Calculations on VTi2ZrN4 [P2/m] with WC yield a net magnetic moment of 0.08 μB per atom.
With PBEsol, we obtain for O$_{8}$Si$_{3}$Ti [#65] a density of 4.205 g/cm³, a mean distance to the nearest neighbour of 1.800 Å, a lattice constant a of 6.047 Å, a lattice constant b of 6.138 Å, a lattice constant c of 5.534 Å and a mean distance from the Ti site to its 6 nearest neighbours of 1.924 Å.
Calculations on a sheet of V2CO2 with rSCAN yield a density of states within about 0.2 eV of the Fermi level of 0.311 states/eV per atom.
With revTPSS, we obtain for Co$_{3}$NiSi$_{8}$ [#65] a density of states within about 0.4 eV of the Fermi level of 0.254 states/eV per atom.
With PBE+D3(BJ), we obtain for F$_{12}$Li$_{2}$TiW [#166] (+1.5% biaxial strain in the (0001) plane) a strain normal to the (0001) plane of -0.950 %.
With Stillinger-Weber (force field), we obtain for CdHgZnSe3 [Imm2] a shear modulus (Hill average) of 25.11 GPa and a Young's modulus (Hill average) of 65.63 GPa.
Calculations on ordered Sn$_{0.2}$Ge$_{0.8}$Te [#8] with MACE-MPA-0 (machine-learned potential) yield a formation energy of -0.15 eV per atom.
Measurements on unstrained AgCuS (room-temperature orthorhombic (beta), Cmc21) find a band gap of 1.25 eV (powder, 300 K, diffuse reflectance). Calculations on silver copper sulfide (AgCuS) [#63] (+2.4% uniaxial strain along [100]) with r2SCAN yield a calculated band gap of 0.71 eV.
Calculations on yttrium orthoaluminate (YAlO$_{3}$) [#12] with PBEsol yield a mean electron effective mass of 0.95 electron masses.
Calculations on an isolated sheet of ordered MnSe$_{0.75}$Te$_{0.25}$ (+1.5% uniaxial strain along a shortest lattice vector, other dimensions held) with WC yield a density of states within about 0.2 eV of the Fermi level of 0.435 states/eV per atom, a spin polarisation near the Fermi level of 35.77 % and a largest spin moment on one atom of 1.596 μB.
Calculations on CoIrNiTi [#47] with TPSS yield a formation energy of -0.50 eV per atom.
Calculations on FeMnNi$_{2}$ [#47] (+2% biaxial strain in the (001) plane) with PBEsol yield a volume of 11.2 Å³ per atom.
With PBEsol, we obtain for ordered Cd$_{0.5}$Zn$_{0.5}$O [#160] (+0.5% biaxial strain in the (0001) plane) a volume of 13.9 Å³ per atom.
Measurements on CsBr (Pm-3m) at ambient pressure find a band gap of 7.3 eV. Calculations on CsCl-type cesium bromide (at 6 GPa) with HSE06@PBE yield a calculated band gap of 5.64 eV.
Calculations on ordered Ta$_{1.5}$Nb$_{0.5}$O$_{5}$ [#6] (+2% biaxial strain in the (001) plane) with SevenNet-l3i5 (machine-learned potential) yield a volume of 14.6 Å³ per atom.
Calculations on ordered In$_{0.8}$Al$_{0.2}$As$_{0.2}$Sb$_{0.8}$ [#99] with PBEsol yield a volume of 26.5 Å³ per atom.
With LDA, we obtain for BN$_{2}$Sc [#187] a volume of 12.7 Å³ per atom.
Calculations on Fe$_{3}$MnNi$_{12}$ [#123] with PBEsol yield a density of states within about 0.4 eV of the Fermi level of 0.841 states/eV per atom, a spin polarisation near the Fermi level of -38.38 % and a largest spin moment on one atom of 3.128 μB.
Calculations on CsScSeTe [Fmmm] with PET-OMAD-S (machine-learned potential) yield a volume of 35.4 Å³ per atom.
Calculations on ordered HfSn$_{0.5}$Ge$_{0.5}$O$_{4}$ [#65] (-0.75% biaxial strain in the (010) plane) with r2SCAN yield a hole mass (harmonic mean over directions) of 1.732 m_e.
Calculations on an isolated sheet of ordered Hf$_{0.5}$Zr$_{0.5}$Sn$_{2}$S$_{6}$ (+1% uniaxial strain along a shortest lattice vector) with LAK yield an ionization potential of 7.21 eV.
Calculations on cubic aluminum antimonide (+4.5% biaxial strain in the (111) plane, other dimensions held) with PBEsol yield an energy relative to the unstrained cell of 43.67 meV/atom and a mean in-plane stress, positive in tension of 4.824 GPa.
Calculations on an isolated sheet of HgSeSnTe (-1.5% uniaxial strain in its plane, at right angles to a shortest lattice vector) with LDA (remark: doubtful) yield a work function of 4.93 eV.
With LDA, we obtain for titanium difluoride (TiF$_{2}$) [#225] a largest spin moment on one atom of 1.758 μB.